Calculated properties

Within DFT-r2SCAN, Ti3Se [Cmcm] is found to have a lowest optical phonon at the zone centre (negative if imaginary) of 102.3 cm⁻¹.
Within DFT-r2SCAN, ScBr2Cl [P1] (remark: doubtful: it includes the strain energy of another functional's geometry) is found to have a formation energy of -2.22 eV per atom.
Within DFT-PBEsol, Ti2Ba3O7 [Fmm2] is found to have a calculated smallest direct gap of 2.308 eV.
Within revTPSS, SnHfO4 [I41/amd] is found to have a formation energy of -2.35 eV per atom.
VW3 [Fm-3m] was studied in DFT-HSE06, where its density of states within about 0.2 eV of the Fermi level equals 0.315 states/eV per atom and its mean Fermi velocity equals 8.499 10⁵ m/s.
GaCo3Sc2 [R-3m] (ε_[1-100] = -1%, uniaxial) was studied in r²SCAN+rVV10, where its volume equals 13.7 Å³ per atom.
Within MVS, BiPO4 [Cmcm] (at 8 GPa) is found to have a calculated band gap of 4.56 eV. In experiments on BiPO4 (P21/c) at ambient pressure, the band gap is 3.92 eV (powder, diffuse reflectance).
3R-AlAgO2 was studied in DFT-PBEsol (remark: without LO-TO splitting), where its highest zone-center phonon equals 695 cm⁻¹. Experimentally, it has a highest zone-centre phonon of 711 cm⁻¹ (3-layer polytype, powder, Raman).
Zn2Cd3S3Se2 [R3m] was studied in Stillinger-Weber (force field), where its elastic constant C44 equals 35.23 GPa, its Poisson's ratio (Hill average) equals 0.257, its longitudinal speed of sound in a polycrystal equals 4.862 km/s, its transverse speed of sound in a polycrystal equals 2.780 km/s and its elastic Debye temperature equals 318.7 K.
Zn2BeTe3 [P3m1] (at 1 GPa) was studied in DFT-HSE06, where its lattice constant a equals 4.198 Å, its lattice constant c equals 10.33 Å, its density equals 5.507 g/cm³, its mean distance to the nearest neighbour equals 2.532 Å, its shortest distance from Te to its first shell of neighbours equals 2.421 Å and its longest distance from Te to its first shell of neighbours equals 2.636 Å.
Within vdW-DF-cx, AlB2N3 [Cm] (-1% uniaxial strain along [100]) is found to have an energy relative to the unstrained cell of 0.624 meV/atom and a uniaxial stress, positive in tension of -2.343 GPa.
MgPb2S3 [P-3m1] was studied in PET-OMat-S (machine-learned potential), where its volume equals 23.9 Å³ per atom.
Within DFT-HSE06, ZrCu2Na2S4 [C2/m] (remark: without LO-TO splitting) is found to have a highest zone-center phonon of 333 cm⁻¹.
Al2GaScN4 [P3m1] (ε_[0001] = -0.5%, uniaxial) was studied in DFT-r2SCAN, where its mean transverse strain equals 0.130 %.
Within DFT-PBEsol, SnPt2Ti2Si [R3m] is found to have a hole mass (harmonic mean over directions) of 0.755 m_e, a shear modulus (Hill average) of 66.47 GPa, a Young's modulus (Hill average) of 175.6 GPa, an elastic constant C11 of 259.3 GPa and an elastic constant C12 of 118.2 GPa.
Zr5Ta3 [P4/mmm] was studied in AM05, where its density of states within about 0.2 eV of the Fermi level equals 1.654 states/eV per atom.
Within PBEsol+D3(BJ), Zn4CdO5 [R3m] (+3% isotropic strain within the (0001) plane) is found to have a volume of 12.8 Å³ per atom.
Cs2LiIrCl6 [Fm-3m] was studied in DFT-PBEsol, where its hole mass (harmonic mean over directions) equals 2.342 m_e, its shear modulus (Hill average) equals 11.62 GPa, its Young's modulus (Hill average) equals 30.23 GPa, its Poisson's ratio (Hill average) equals 0.301 and its longitudinal speed of sound in a polycrystal equals 3.003 km/s.
Within rVV10, GaInTe3 [Cmc21] is found to have a formation energy of -0.24 eV per atom.
Within SevenNet-l3i5 (machine-learned potential), PtCu4 [C2/m] is found to have a bulk modulus of 167 GPa.
Within DFT-PBEsol, Sr3MgN [Pm-3m] (remark: without LO-TO splitting) is found to have a highest zone-center phonon of 184 cm⁻¹.
Within DFT-HSE06, WO2 [Fm-3m] (+1% biaxial strain in the (001) plane, other dimensions held) (remark: without LO-TO splitting) is found to have a highest zone-center phonon of 537 cm⁻¹.
Within DFT-r2SCAN, AgK3Rb2O2Te [Pmm2] is found to have a mean distance from K to its 2 nearest neighbours of 2.729 Å.
Within DFT-HSE06, Cu2Y2Zn2As3P [Cm] is found to have a volume of 19.3 Å³ per atom.
Within PBEsol+D3(BJ), Au4Rb2K4BrCl [I-4m2] is found to have an electron effective mass of 0.33 electron masses.
Within DFT-r2SCAN, Cd2Be2STe3 [Pmm2] is found to have a lowest optical phonon at the zone centre (negative if imaginary) of 28.31 cm⁻¹, a mean lattice thermal conductivity at 300 K of 2.765 W/(m K) and a mean lattice thermal conductivity at 300 K with a single isotope of each element of 2.817 W/(m K).
HfZrSe2Te2 [P-3m1] was studied in HSE06+D3(BJ), where its elastic constant C33 equals 64.14 GPa, its elastic constant C44 equals 22.67 GPa and its Poisson's ratio (Hill average) equals 0.192.
Within DD-r²SCANH, SbOF [R-3m] is found to have a calculated smallest direct gap of 5.621 eV.
orthorhombic-I ZrO2 was studied in DFT (LDA), where its volume equals 10.9 Å³ per atom. In experiments on ZrO2 (P21/c), the volume is 11.74 Å³/atom (diffraction).
MoRu2Al [P4/mmm] was studied in DFT (LDA), where its volume equals 13.5 Å³ per atom.
Within r²SCAN+D3(BJ), ScSeF [C2/m] (+2.25% isotropic strain within the (001) plane) is found to have an energy relative to the unstrained cell of 7.168 meV/atom and a mean in-plane stress, positive in tension of 2.852 GPa.
Within vdW-DF, Mg2Y2CuAu3 [I4mm] is found to have a formation energy of -0.60 eV per atom.